First-principles data

the tantalum vanadium carbide TaVC2 (space group P-6m2) was studied in r2SCAN meta-GGA, where its lowest optical phonon at the zone centre (negative if imaginary) equals 130.9 cm⁻¹.

Within DFT-LDA, SrCaPd4P4 (space group Cmmm) is found to have a volume of 16.4 Å³ per atom.

Within r2SCAN meta-GGA, rock-salt InP (space group Fm-3m) (remark: doubtful) is found to have a mean Fermi velocity of 7.052 10⁵ m/s.

Within r2SCAN meta-GGA, the scandium indium boride Sc3InB (space group Pm-3m) (at the lattice parameters of Sc3InN) (remark: without LO-TO splitting) is found to have a highest zone-center phonon of 532 cm⁻¹.

orthorhombic SiS2 (space group Ibam) (+2.4% biaxial strain in the (100) plane) was studied in HSE06@PBE, where its calculated smallest direct gap equals 4.230 eV.

the gallium aluminum nitride GaAl2N3 (space group P3m1) (-2% isotropic strain within the (0001) plane) was studied in GW (G0W0 from PBE), where its calculated band gap equals 4.09 eV. Measurements on GaAl2N3 (alloy, P63mc) find a band gap of 4.87 eV (film, optical transmittance and reflectance).

Within EAM (force field), the Ag-Mo compound AgMo3 (space group P4/mmm) (remark: doubtful: it relaxed to a cell whose proportions differ from the given one's by over 8%) is found to have a shear modulus (Hill average) of 94.09 GPa, a Young's modulus (Hill average) of 245.5 GPa, an elastic constant C11 of 349.5 GPa, an elastic constant C12 of 151.6 GPa, an elastic constant C13 of 155.3 GPa and an elastic constant C33 of 274.7 GPa.

Within GGA-PBEsol, hexagonal Li3P (space group P63/mmc) (+2% biaxial strain in the (11-20) plane) is found to have a bulk modulus of 36 GPa. When Li3P (hexagonal Na3As-type, P63/mmc) is measured, the bulk modulus is 30 GPa (powder, 300 K, XRD pressure-volume data).

6H-SiC (space group P63mc) (-0.8% uniaxial strain along [0001]) was studied in GGA-PBEsol, where its calculated band gap equals 1.88 eV. As measured, unstrained SiC (6H, P63mc) has a band gap of 3.02 eV (indirect).

Within GGA-PBEsol, B2AsSb (space group R3m) (at 4 GPa) is found to have a hole mass (harmonic mean over directions) of 0.226 m_e.

GaBAs2 (space group P-4m2) (+1.2% isotropic strain within the (001) plane) was studied in GGA-PBEsol, where its bulk modulus equals 91 GPa.

Within GGA-PBEsol, the lutetium gold germanide LuAuGe (space group P6_3mc) is found to have a Drude plasma energy (mean over directions) of 1.709 eV, a Drude plasma energy (in the basal plane) of 1.884 eV, a Drude plasma energy (along c) of 1.289 eV, a resistivity times mean free path, ρλ (mean over directions) of 79.93 10⁻¹⁶ Ω m², a resistivity times mean free path, ρλ (in the basal plane) of 67.92 10⁻¹⁶ Ω m² and a resistivity times mean free path, ρλ (along c) of 123.7 10⁻¹⁶ Ω m².